Within HSE06, TiNb$_4$C$_4$ (I4/m, tetragonal) (-2% [110] uniaxial strain) is found to have a theoretical band gap of 0.0 eV.
Within r²SCAN, Ni5Au2Sb (I4/mmm) (on the lattice of Ni5Mn2Sb) is found to have a density of states within about 0.2 eV of the Fermi level of 0.708 states/eV per atom, a shear modulus (Hill average) of 81.87 GPa, a Young's modulus (Hill average) of 223.8 GPa, an elastic constant C11 of 368.7 GPa, an elastic constant C12 of 263.7 GPa and an elastic constant C13 of 236.8 GPa.
C$_2$H$_6$O$_6$ (P2$_1$/c, monoclinic) (at 3 GPa) was studied in HSE06+D3, where its lattice constant c equals 11.39 Å, its density equals 2.014 g/cm³, its mean distance to the nearest neighbour equals 1.117 Å, its shortest distance from O to its first shell of neighbours equals 1.003 Å, its longest distance from O to its first shell of neighbours equals 1.370 Å and its change in volume equals -9.574 %. Experiment gives C2H6O6 (P21/c) a = 6.121, c = 11.89 Å (298 K, powder X-ray diffraction, on the paper's own axes).
Co$_3$Zn$_2$B$_2$ (Cmmm, orthorhombic) (ferromagnetic (001) sheets with alternating magnetization) was studied in r²SCAN (remark: doubtful: it includes the strain energy of another functional's geometry), where its energy relative to the ferromagnetic start equals 40.48 meV per Co atom.